Computed values

[DFT-LDA] Pb2BiNbO6 (space group Pmm2): calculated Eg = 1.3 eV
[GGA-PBE] PdCo5 (space group P-6m2, #187), -1.2% biaxial strain parallel to (11-20): unit cell dimension a = 2.554 Å, unit-cell parameter c = 12.15 Å, theoretical density = 9.591 g/cm³, nearest-neighbor distance averaged over all atoms = 2.451 Å, smallest first-neighbour distance of palladium = 2.554 Å, first-shell Pd bond distance (max.) = 2.649 Å
[PBE+U] double perovskite Y2CoMnO6: unit cell dimension a = 5.283 Å, b = 5.620 Å, unit-cell parameter c = 9.209 Å, ∠(a, c) of the conventional cell = 124.6 degrees; vs observed: a = 5.223, b = 5.571 Å (300 K, neutron powder diffraction, on the paper's own axes)
[GGA-PBEsol] NaH (space group Fm-3m, #225): calculated direct band gap = 4.518 eV
[HSE] SnO, sheet: EA = 2.7 eV
[GGA-PBEsol] B2 PdAl: E_f = -0.9 eV/atom; vs observed: PdAl (phase not stated): formation enthalpy -180 kJ/mol
[HSE06@PBE] Sr2ZnS3 (space group Pnma, #62), -1.2% biaxial strain parallel to (001): calculated direct band gap = 3.526 eV
[r²SCAN] BaSrHf2O6 (space group P4/mmm, #123), +3% biaxial strain parallel to (001) (remark: doubtful): E(ε) − E(0) = 28.59 meV/atom
[GGA-PBEsol] MnFe3 (space group P-6m2, #187) (remark: doubtful): E − E(Cmmm) = -79.29 meV/atom
[AM05] TaMoC2 (space group P4/mmm, #123), uniaxially strained by -1% along [110]: N(E) within ~0.2 eV of EF = 0.443 states/eV per atom, E(ε) − E(0) = 2.386 meV/atom, applied uniaxial stress (σ > 0 for tension) = -7.521 GPa
[GGA-PBEsol] InGa2Al2As5 (space group I-4m2, #119), +2% biaxial strain parallel to (001): harmonic mean of the directional hole effective masses = 0.087 m_0, E(ε) − E(0) = 5.493 meV/atom, mean biaxial stress (tension positive) = 1.879 GPa
[PBE+D3(BJ)] PbSiP2 (space group P3m1), at 2 GPa (remark: without LO-TO splitting): highest-frequency Γ mode without LO–TO splitting = 537 cm-1